[PBEsol] D022 titanium trialuminide [I4/mmm, no. 139], P = 6 GPa: elastic constant C13 = 64.80 GPa, elastic constant C33 = 265.5 GPa, elastic constant C44 = 113.8 GPa, Poisson's ratio (Hill average) = 0.192, longitudinal speed of sound in a polycrystal = 8.724 km/s, transverse speed of sound in a polycrystal = 5.384 km/s [lab value: TiAl3 (tetragonal, I4/mmm) at ambient pressure: C13 = 45.5 GPa (single crystal), C33 = 217.5 GPa (single crystal), C44 = 92 GPa (single crystal); TiAl3 (I4/mmm) at ambient pressure: Poisson's ratio = 0.16 (single crystal)]
[PBEsol] zinc silicon nitride (ZnSiN2) [R3m, no. 160]: elastic constant C13 = 97.32 GPa, elastic constant C33 = 371.3 GPa, elastic constant C44 = 76.81 GPa, Poisson's ratio (Hill average) = 0.287, longitudinal speed of sound in a polycrystal = 8.017 km/s, transverse speed of sound in a polycrystal = 4.384 km/s
[PBEsol] HfWN2 [P-6m2, no. 187]: elastic constant C13 = 163.1 GPa, elastic constant C33 = 641.4 GPa, elastic constant C44 = 199.3 GPa, Drude plasma energy (mean over directions) = 1.879 eV, Drude plasma energy (in the basal plane) = 2.222 eV, Drude plasma energy (along c) = 0.845 eV
[PBEsol] InCu2Sn [P-6m2, no. 187]: elastic constant C13 = 65.73 GPa, elastic constant C33 = 151.2 GPa, elastic constant C44 = 56.92 GPa, Drude plasma energy (mean over directions) = 7.880 eV, Drude plasma energy (in the basal plane) = 8.335 eV, Drude plasma energy (along c) = 6.879 eV
[r2SCAN] TiMoN [R3m, no. 160]: elastic constant C13 = 173.3 GPa, elastic constant C33 = 443.6 GPa, elastic constant C44 = 17.78 GPa, Drude plasma energy (mean over directions) = 4.441 eV, Drude plasma energy (in the basal plane) = 4.472 eV, Drude plasma energy (along c) = 4.380 eV
[PBEsol] NbVMo [I4mm, no. 107]: elastic constant C13 = 150.3 GPa, elastic constant C33 = 336.6 GPa, elastic constant C44 = 26.72 GPa, Drude plasma energy (mean over directions) = 6.712 eV, Drude plasma energy (in the basal plane) = 7.096 eV, Drude plasma energy (along c) = 5.869 eV
[PBEsol] WTa2Pt [P4/mmm, no. 123]: elastic constant C13 = 236.4 GPa, elastic constant C33 = 333.8 GPa, elastic constant C44 = 112.0 GPa, Drude plasma energy (mean over directions) = 5.068 eV, Drude plasma energy (in the basal plane) = 5.008 eV, Drude plasma energy (along c) = 5.188 eV
[PBEsol] ilmenite-type magnesium metagermanate, P = 8 GPa: elastic constant C13 = 117.8 GPa, elastic constant C33 = 329.0 GPa, elastic constant C44 = 101.3 GPa, Poisson's ratio (Hill average) = 0.280, longitudinal speed of sound in a polycrystal = 8.386 km/s, transverse speed of sound in a polycrystal = 4.639 km/s [lab value: MgGeO3 (ilmenite structure, R-3) at ambient pressure: longitudinal speed of sound = 7.97 km/s (polycrystal), transverse speed of sound = 4.21 km/s (polycrystal)]